Simulation summary

WTi₃Si₄ (#6), pressure: 7.5 GPa by MACE-MPA-0 (machine-learned potential) -> average volume per atom 13.8 A^3/atom
TiMoN₂ (#194), -3% (0001) biaxial strain by PET-OMat-S (machine-learned potential) -> lowest zone-center optical phonon frequency (negative if imaginary) 133.9 cm^-1
Al2O3 (R3m), -0.75% biaxial strain in the (0001) plane by HSE06@PBE -> computed bandgap 6.21 eV; vs experimental value: unstrained Al2O3 (phase not stated): band gap = 9.0 eV (approximate)
Li4ZnGeO4 (C2/m) by DFT (PBEsol) -> mean distance between the zinc site and the 2 closest atoms 1.776 Å
In₅P₃As₂ (#160), +1.5% [0001] uniaxial strain, lateral dimensions fixed by SevenNet-0 (machine-learned potential) -> strain energy 1.595 meV per atom, uniaxial stress (tension positive) 1.222 GPa
Pt₆Li₆Zn₂SnGe (#42) by LDA (VWN) -> average DOS within approximately ±0.4 eV of the Fermi level 0.393 states/eV per atom
La₂NiTiO₆ (#123), pressure: 6 GPa by DFT (PBEsol) (remark: doubtful) -> maximum spin magnetic moment on a single atom 0.206 Bohr magnetons; vs experimental value: La2NiTiO6 (P21/c) at ambient pressure: ordered moment = 2.05 μB (for Ni, 1.5 K, neutron powder diffraction)
Ag₄CuInSn₂ (#6) by DFT (PBEsol) -> average DOS within approximately ±0.2 eV of the Fermi level 0.304 states/eV per atom
KCuO (#139) by DFT (PBEsol) -> G_VRH 14.68 GPa, E_Hill 38.57 GPa, elastic constant C11 61.69 GPa, elastic constant C12 27.95 GPa, elastic constant C13 17.00 GPa
Y₂GeSiO₇ (#8), -1% [001] uniaxial strain by WC -> mh* (harmonic average over directions) 2.665 m₀
NiCuSn₂ (#156) by MACE-MPA-0 (machine-learned potential) (remark: without LO-TO splitting) -> top zone-centre optical mode 221 cm^-1
Co3Au3InSn (Pmm2) by SCAN -> average DOS within approximately ±0.2 eV of the Fermi level 0.426 states/eV per atom, spin polarization around the Fermi energy -24.63 %, maximum spin magnetic moment on a single atom 1.889 Bohr magnetons
Cr₂GaAs (#4) by DFT (PBEsol) -> average volume per atom 13.1 A^3/atom
WNb₃O₈ (#47) by DFT (PBE) -> computed bandgap 0.00 eV
HfMoSeTe3 (P3m1), +2% biaxial strain in the (0001) plane by rev-vdW-DF2 -> lattice parameter along the a axis 3.717 Å, lattice constant c 13.50 Å, density 7.569 g/cm3, nearest-neighbor distance averaged over all atoms 2.758 Å, shortest Hf–neighbor distance in the first coordination shell 2.673 Å, longest Hf bond length in the first coordination shell 2.897 Å
Pb₄MgS₄Se (#8) by DFT (PBE) -> electron effective mass m* 0.24 m₀